Computed values

trigonal GeSi3 [P3m1, #156], +0.8% biaxial strain in the (0001) plane / DFT-PBEsol / calculated band gap: 0.3 eV
ZrSiC2 [P3m1] / PBE0 / calculated band gap: 2.2 eV
gallium monoarsenide, -1.2% uniaxial strain along [110] / GW (G0W0 from PBE) / calculated band gap: 1.3 eV [expt.: unstrained GaAs (sphalerite, F-43m): band gap = 1.43 eV (at Γ)]
trigonal CdS2Zn [P3m1, #156] / DFT-HSE06 / calculated band gap: 2.6 eV
B1 lithium chloride, at 7.5 GPa / PBE+D3 / calculated band gap: 7.1 eV [expt.: LiCl (Fm-3m) at ambient pressure: band gap = 9.4 eV]
rock-salt lithium iodide, +1.5% biaxial strain in the (001) plane, other dimensions held / DFT-PBEsol / calculated band gap: 4.2 eV [expt.: unstrained LiI (rock salt, Fm-3m): band gap = 6.1 eV (mostly low-temperature values)]
A15 Zr3Au [Pm-3n] / DFT-PBE / calculated band gap: 0.0 eV [expt.: band gap = 0 eV (a metal, no gap)]
cubic dimagnesium silicide, -0.8% biaxial strain in the (001) plane / DFT (LDA) (remark: doubtful: the gap is so narrow that the bands may be crossed or inverted) / calculated band gap: 0.1 eV [expt.: unstrained Mg2Si (Fm-3m): band gap = 0.77 eV (extrapolated to 0 K)]
3C-SiC [F-43m], +2% uniaxial strain along [001], other dimensions held / HSE06@PBE / calculated band gap: 2.2 eV [expt.: unstrained SiC (β (cubic, 3C), F-43m): band gap = 2.3 eV]
rhombohedral CaGeN2 [R-3m, #166] / DFT-r2SCAN / calculated band gap: 1.1 eV
zinc-blende boron monoarsenide, -1.2% biaxial strain in the (001) plane / PBE0@PBE / calculated band gap: 2.3 eV [expt.: unstrained BAs (cubic, F-43m): band gap = 1.81 eV]
tetragonal dilithium cyanamide [I4/mmm, #139], +3.6% shear strain between [100] and [001] / HSE06@PBE / calculated band gap: 4.8 eV
cadmium(II) telluride, -2% biaxial strain in the (001) plane / DFT (LDA) / calculated band gap: 0.6 eV [expt.: unstrained CdTe (F-43m): band gap = 1.45 eV (298 K)]
trigonal CdMgSSe [P3m1, #156] / DFT-PBEsol / calculated band gap: 1.6 eV
rhombohedral C2GeSi [R3m, #160], -1.2% biaxial strain in the (11-20) plane / HSE06@PBE / calculated band gap: 1.0 eV
MoW2 [P-3m1], on the lattice of TiW2 / DFT-PBEsol / calculated band gap: 0.0 eV
hexagonal trilithium phosphide [P63/mmc, #194], -2% biaxial strain in the (0001) plane / AM05 / calculated band gap: 0.5 eV
half-Heusler AuLuSn, on the lattice of ScAuSn / DFT-HSE06 / calculated band gap: 0.2 eV
tetragonal BaPbSe2 [P4/mmm, #123] / WC / calculated band gap: 1.0 eV
cubic Hg4SeTe3 [P-43m, #215] / PBE0 / calculated band gap: 0.0 eV
tetragonal InO6Sr2Ta [I4/m, #87], on the lattice of Sr2GaTaO6 / HSE06@PBE / calculated band gap: 6.6 eV [expt.: unstrained InO6Sr2Ta (P21/c): band gap = 3.84 eV (powder, diffuse reflectance)]
CdZnSe2 [P-4m2], -3% uniaxial strain along [001] / GLLB-SC / calculated band gap: 1.8 eV [expt.: unstrained CdZnSe2 (alloy, F-43m): band gap = 2.1 eV (experimental value quoted from Adachi's 2009 compilation)]
tetragonal Cd2SSe [P-4m2, #115], -2.4% biaxial strain in the (001) plane, other dimensions held / HSE06@PBE / calculated band gap: 1.7 eV
hexagonal AsRbSn [P63mc, #186] / GW (G0W0 from PBE) (remark: doubtful: the step to a band edge, which was taken from another method's bands, may not hold here) / calculated band gap: 0.4 eV